DFT results

In experiments on HgSe (F-43m), the volume is 28.07 Å³/atom (diffraction).
Task: estimate the MACE-MPA-0 (machine-learned potential) result for trigonal mercury(II) selenide (P3221).
Answer: volume 29 Å³/atom

Task: estimate the DFT (LDA) result for monoclinic HfZrSiO6 (P2).
Answer: volume 20 Å³/atom

As measured, MoTe2 (P63/mmc) has a volume of 24.96 Å³/atom (diffraction).
Q: What does rev-vdW-DF2 give for 2H-MoTe2 (P63/mmc)?
A: The volume is 26 Å³/atom.

Task: estimate the PET-OMat-S (machine-learned potential) result for orthorhombic Ni4GeSi (Pmn21).
Answer: volume 11 Å³/atom

Task: estimate the PBE+D3 result for monoclinic InSbGaAl2As5 (Cm).
Answer: volume 26 Å³/atom

Task: estimate the PET-OMat-S+D3(BJ) (machine-learned potential) result for monoclinic Sb4Se3Te3 (P2/m).
Answer: volume 29 Å³/atom

Task: estimate the PET-OMat-S (machine-learned potential) result for hexagonal SnNaP (P63mc).
Answer: volume 26 Å³/atom

Q: What does MACE-MPA-0 (machine-learned potential) give for BaSrHfSnO6 (I-4)?
A: The volume is 14 Å³/atom.